First-principles data

CoPd in R-3m, +1.5% uniaxial strain along [0001] | revTPSS | magnetic moment: 1.10 μB/atom; vs experiment: unstrained CoPd (phase not stated): saturation moment per atom 1.16 μB
ordered Cd0.625Zn0.375Te in Cm, no. 8 | DFT (PBEsol) (remark: doubtful: it includes the strain energy of another functional's geometry) | formation enthalpy: -0.36 eV per atom
B2AsSb in P-4m2 | DFT (PBEsol) | calculated VBM–CBM gap: 0.73 eV
Ba2 H3 N1 O6 in P-62m, no. 189, uniaxial [0001] strain of +2% | DFT (PBEsol) | unit-cell edge length a: 6.859 Å | c-axis length: 3.833 Å | ρ_calc: 4.122 g/cm3 | average nearest-neighbor distance: 1.373 Å | minimum first-shell coordination distance d_min of Ba: 2.777 Å | d_max from Ba to its first coordination shell: 3.055 Å; vs experiment: unstrained Ba2 H3 N1 O6 (P-62m): a = 6.907, c = 3.803 Å (150 K, diffraction)